{"formula": "Al4PAs2Sb", "sg": "Cm", "xc": "optB88-vdW", "average volume per atom [Å³/atom]": 24}
{"formula": "ruthenium nickel germanide (RuNiGe₄)", "sg": "No. 166", "case": "(112̄0) face, 8.1-Å-thick slab", "xc": "DFT (PBE)", "WF [eV]": 4.5}
{"formula": "Ag-In compound Ag₃In", "sg": "No. 12", "case": "(100) face, 15.1-Å-thick slab", "xc": "optB88-vdW", "WF [eV]": 4.3}
{"formula": "Si₃Ge₂Sn", "sg": "No. 156", "xc": "DFT (PBEsol)", "E_form [eV per atom]": 0.1}
{"formula": "Zn₅S₂Se₂Te", "sg": "No. 119", "case": "aluminum incorporated on the zinc sublattice (next to 4 S), Al doping level: 20%", "xc": "WC", "calculated largest Eg near the Fermi energy [eV]": 1.000, "calculated HOMO-LUMO energy gap ΔEHL [eV]": 0.000}
{"formula": "Ge2SbGaTe5", "sg": "P3m1", "case": "neutral Sb-on-Te antisite (next to 3 Ga), 36-atom cell", "xc": "rev-vdW-DF2", "N(E) within ~0.4 eV of EF [states/eV per atom]": 0.340}
{"formula": "calcite-type GaBO₃", "case": "cadmium incorporated on the boron sublattice, substitution level 1/8", "xc": "hybrid DFT (HSE06)", "calculated largest Eg near the Fermi energy [eV]": 3.638, "calculated HOMO-LUMO energy gap ΔEHL [eV]": 0.000, "total magnetic moment per cell [μ_B]": 1, "maximum local spin moment [μ_B]": 0.224}
{"formula": "In₆Te₂Se₃S", "sg": "No. 8", "case": "two-dimensional crystal, 1-layer", "xc": "PBE+D3(BJ)", "mean distance to the closest neighbouring atom [Å]": 2.660, "vertical distance between the top and bottom atoms [Å]": 5.742, "unit cell dimension a [Å]": 4.094, "lattice parameter b [Å]": 21.13}
{"formula": "BN", "sg": "No. 187", "xc": "hybrid DFT (HSE06)", "calculated direct band gap [eV]": 5.841, "experiment": "BN (hexagonal (layered), P63/mmc): smallest direct gap = 6.42 eV (film, 300 K, photocurrent excitation spectroscopy)"}
{"formula": "GeSi₄C", "sg": "No. 156", "xc": "DFT (LDA)", "N(E) within ~0.4 eV of EF [states/eV per atom]": 0.105}
{"formula": "indium gallium arsenide (In₂GaAs₃)", "sg": "No. 119", "case": "(100) face, 8.4-Å-thick slab", "xc": "SCAN", "remark": "doubtful: it includes the strain energy of another functional's geometry", "surface formation energy [J/m2]": 0.6}
{"formula": "indium gallium aluminum arsenide (InGaAlAs₃)", "sg": "No. 156", "xc": "DFT (PBE)", "remark": "doubtful", "elastic tensor component C44 [GPa]": 28.36, "Poisson's ratio νH in the Hill approximation": 0.268, "hardness (Vickers, empirical estimate) [GPa]": 4.607, "isotropic aggregate VP [km/s]": 4.515, "speed of sound (shear waves, polycrystal) [km/s]": 2.543, "θD from the mean sound velocity [K]": 285.8}